MACE-MPA-0 (machine-learned potential) run on CdZnSnGeO6 (R3) finished: mean atomic volume = 12.7 Å^3/atom
PBE run on Ba1 O6 Sr1 Ti2 (Fm-3m, cubic) finished: mean atomic volume = 12.7 Å^3/atom
SevenNet-0 (machine-learned potential) run on Fe2 O5 Sr3 (Immm, orthorhombic) finished: mean atomic volume = 15.1 Å^3/atom
PET-MAD-S 1.6 (machine-learned potential) run on MnP-type PdGe finished: mean atomic volume = 16.2 Å^3/atom [measured: volume = 15.75 Å³/atom (diffraction)]
PBE run on Ag1 Co1 (P4/mmm, tetragonal) finished: mean atomic volume = 14.5 Å^3/atom
r²SCAN run on C1 N2 Ta6 (P-31m, trigonal) finished: mean atomic volume = 13.5 Å^3/atom
r²SCAN run on As3 In2 N8 Sc3 (Pm, monoclinic) finished: mean atomic volume = 15.2 Å^3/atom
PET-OMat-S (machine-learned potential) run on Ta1 W7 (P-4m2, tetragonal) finished: mean atomic volume = 16.7 Å^3/atom
PBE run on Fe1 Ru1 Se2 Zr2 (R3m, rhombohedral) finished: mean atomic volume = 17.8 Å^3/atom
PBE run on Ge1 Pt4 Si3 (Pm, monoclinic) finished: mean atomic volume = 15.8 Å^3/atom
PBEsol run on O4 Ti1 Zr1 (I4_1/amd, tetragonal) finished: mean atomic volume = 12.2 Å^3/atom
LDA run on anhydrite II (CaSO4) finished: mean atomic volume = 12.0 Å^3/atom [measured: volume = 12.73 Å³/atom (diffraction)]
PBE run on N5 Nb3 (Cmcm, orthorhombic) finished: mean atomic volume = 12.9 Å^3/atom
PET-OMat-S (machine-learned potential) run on Cs2NaInCl6 (Fm-3m) finished: mean atomic volume = 31.1 Å^3/atom
PBEsol run on Al3 As5 In2 (C2, monoclinic) (remark: doubtful) finished: mean atomic volume = 24.8 Å^3/atom
r2SCAN+rVV10 run on Se4 Sn1 Zr1 (C2/m, monoclinic) finished: mean atomic volume = 26.2 Å^3/atom
r²SCAN run on Ge (Cmcm) finished: mean atomic volume = 22.9 Å^3/atom [measured: Ge (Fd-3m): volume = 22.64 Å³/atom (298 K, diffraction)]
PBE run on hexagonal close-packed Pt finished: mean atomic volume = 15.7 Å^3/atom [measured: Pt (Fm-3m): volume = 15.09 Å³/atom (diffraction)]
MACE-MPA-0+D3(BJ) (machine-learned potential) run on orthorhombic tridymite (SiO2) (C222_1, orthorhombic) finished: mean atomic volume = 14.8 Å^3/atom [measured: volume = 15.08 Å³/atom (diffraction)]
PBEsol run on rutile ZnF2 finished: mean atomic volume = 11.7 Å^3/atom [measured: volume = 11.55 Å³/atom (diffraction)]
PBEsol+D3 run on zinc-blende BP (F-43m) finished: mean atomic volume = 11.7 Å^3/atom [measured: volume = 11.68 Å³/atom (diffraction)]
PET-MAD-S 1.6 (machine-learned potential) run on orthorhombic PdSe2 finished: mean atomic volume = 20.5 Å^3/atom [measured: volume = 21.20 Å³/atom (diffraction)]
PBE run on As2 Zr1 (Pnma, orthorhombic) finished: mean atomic volume = 19.4 Å^3/atom [measured: volume = 18.87 Å³/atom (diffraction)]
PBE run on Pt3 Se4 Te2 (C2/m, monoclinic) finished: mean atomic volume = 23.8 Å^3/atom